Simulation summary

Pb₂CaMoO₆ (space group #225); SevenNet-0 (machine-learned potential) (remark: without LO-TO splitting); ω_max(Γ) 792 cm-1
CdHgSeTe (space group #156); Stillinger-Weber (force field) (remark: without LO-TO splitting); ω_max(Γ) 240 cm-1
CaPbTi₂O₆ (space group #99); GGA-PBE (remark: without LO-TO splitting); ω_max(Γ) 851 cm-1
Heusler Ni₂TiAl; GGA-PBEsol (remark: without LO-TO splitting); ω_max(Γ) 328 cm-1
V₃PdCu₃In (space group #99); PET-MAD-S 1.6 (machine-learned potential) (remark: without LO-TO splitting); ω_max(Γ) 280 cm-1
In₄PAs₂Sb (space group #6); MACE-MPA-0 (machine-learned potential) (remark: without LO-TO splitting); ω_max(Γ) 292 cm-1
CsSrF3 (space group Pm-3m); PET-OMat-S (machine-learned potential) (remark: without LO-TO splitting); ω_max(Γ) 323 cm-1
niobium phosphide (NbP) (space group #109); MACE-MPA-0 (machine-learned potential) (remark: without LO-TO splitting); ω_max(Γ) 280 cm-1; vs experimental value: highest zone-centre phonon = 391 cm⁻¹ (single crystal, Raman at room temperature)
2H graphite (carbon), biaxially strained by +2% in the (0001) plane; r2SCAN+rVV10 (remark: without LO-TO splitting); ω_max(Γ) 1459 cm-1; vs experimental value: unstrained C (P63/mmc): highest zone-centre phonon = 1338 cm⁻¹ (polycrystal, UV Raman)
MgCoO₂ (space group #156); PET-OMat-S (machine-learned potential) (remark: not the ground state; without LO-TO splitting); ω_max(Γ) 511 cm-1
cubic perovskite cesium calcium chloride (space group #221), +3% biaxial strain in (110), no Poisson relaxation; r2SCAN+rVV10 (remark: without LO-TO splitting); ω_max(Γ) 254 cm-1
ordered CdS₀.₅Se₀.₅ (space group #156), under 2 GPa; GGA-PBEsol (remark: without LO-TO splitting); ω_max(Γ) 277 cm-1
Al2PSb (space group R3m), +2.4% shear strain between [1-100] and [11-20]; GGA-PBEsol (remark: without LO-TO splitting); ω_max(Γ) 418 cm-1
WC-type molybdenum phosphide; GGA-PBEsol (remark: without LO-TO splitting); ω_max(Γ) 412 cm-1; vs experimental value: highest zone-centre phonon = 409 cm⁻¹ (single crystal, Raman at room temperature)
Ge₂BiSc₃Te₈ (space group #6); PET-OMAD-S (machine-learned potential) (remark: without LO-TO splitting); ω_max(Γ) 258 cm-1
AlBN2 (space group Pmma), at 1.5 GPa; rev-vdW-DF2 (remark: without LO-TO splitting); ω_max(Γ) 1263 cm-1
Al2O3 (space group R3m), +2.4% uniaxial strain along [0001]; GGA-PBEsol (remark: without LO-TO splitting); ω_max(Γ) 871 cm-1; vs experimental value: unstrained Al2O3 (corundum, R-3c): highest zone-centre phonon = 751 cm⁻¹ (ceramic, Raman backscattering)
TaCu (space group #123); PET-OMat-S (machine-learned potential) (remark: without LO-TO splitting); ω_max(Γ) 203 cm-1
ordered Sn₀.₅Si₀.₅O₂ (space group #166); MACE-MPA-0 (machine-learned potential) (remark: without LO-TO splitting); ω_max(Γ) 1123 cm-1
CuAu-ordered In₀.₅Ga₀.₅Sb; GGA-PBEsol (remark: without LO-TO splitting); ω_max(Γ) 200 cm-1
Sr₂ZrPbO₆ (space group #87); SevenNet-0 (machine-learned potential) (remark: without LO-TO splitting); ω_max(Γ) 706 cm-1
ordered Sn₀.₇₅Si₀.₂₅O₂ (space group #71); revPBE (remark: without LO-TO splitting); ω_max(Γ) 747 cm-1
V₂Mo₂O₁₁ (space group #166); PBE+D3(BJ) (remark: without LO-TO splitting); ω_max(Γ) 992 cm-1
hcp scandium, under 3 GPa; GGA-PBE (remark: without LO-TO splitting); ω_max(Γ) 253 cm-1; vs experimental value: Sc (P63/mmc) at ambient pressure: highest zone-centre phonon = 230.5 cm⁻¹ (inelastic neutron scattering)